Formula	Space group	Case	experimental value	Theory	Result
Y4Ga2O	Cmce	(010) surface	-	DFT (r2SCAN)	work function 3.0 eV
ilmenite cadmium titanium oxide	-	-	formation enthalpy -1231 kJ/mol (298 K, Barin's thermochemical tables)	DFT (r2SCAN)	formation energy -2.5 eV per atom